Computed values

formula; symmetry; case; theory; theoretical band gap [eV]; expt.
MnFe3; P4/mmm, #123; (110) slab, film 7.8 angstroms in thickness; DFT (PBEsol); 0.0; -
CsNaTlBi; R3m, #160; -; HSEsol; 0.5; -
Sc6FeCoAg4; Amm2, #38; -; TM; 0.0; -
Ag2CuSbSe4; I-42m, #121; (100) slab, film 8.6 angstroms in thickness; HSE06 hybrid DFT; 0.0; -
CrRh2Te4; C2/m, #12; -; HSE06 hybrid DFT; 0.0; -
Sn2S3Te; Pmc21, #26; freestanding sheet, 1 ML; rVV10; 0.0; -
Bi2S2Te; R3m, #160; -; evGW0@PBEsol; 1.1; -
Ba3PbO5; P-43m; -; B3LYP; 2.2; -
ZrS2I2; P-1; -; HISS; 2.5; -
Hf3Ni2Si4; C2/m; (010) surface, 7.8 Å film; r2SCAN meta-GGA; 0.0; -
Cs5AuBr4; I4/mmm, #139; (100) slab, film 10.2 angstroms in thickness; HSE12; 3.4; -
Hf4GaSnN2; P-6m2, #187; -; HSE06 hybrid DFT; 0.0; -
Al4PAsSb2; Cm; (010) surface, 8.3 Å film; DFT (PBEsol); 0.9; -
Hf2NbGa; P4/mmm; (110) surface, 9.7 Å film; HISS; 0.0; -
WSTe; R3m; sheet, 2 layers; r2SCAN+rVV10+SOC; 0.5; -
LiHf2N3; C2/m, #12; -; SCAN; 2.3; -
Ba2AgSbO6; I4/m, #87; (100) slab, film 8.4 angstroms in thickness; HSE03; 1.2; -
Sc3Ir2Ni; P4/mmm, #123; (101) slab, film 9.0 angstroms in thickness; vdW-DF-cx; 0.0; -
TiVSn2S8; P2/m, #10; freestanding sheet, 1 ML; PBEsol+DMFT; 0.0; -
La3Co2Ni4; C2/m, #12; (010) slab, film 7.9 angstroms in thickness; r2SCAN meta-GGA; 0.0; -
CaRu2C2; I4/mmm, #139; (100) slab, film 5.7 angstroms in thickness; HISS+SOC; 0.0; -
Ca3YHf2As6; C2/m, #12; (010) slab, film 17.8 angstroms in thickness; HSEsol; 0.0; -
YAu2Al2; I4/mmm, #139; (100) slab, film 6.1 angstroms in thickness; HSE06 hybrid DFT; 0.0; -
germanium dioxide; Pna21, #33; (010) slab, film 7.2 angstroms in thickness; HSE06 hybrid DFT; 4.1; bulk GeO2 (rutile, P42/mnm): band gap = 4.6 eV (single crystal, spectroscopic ellipsometry)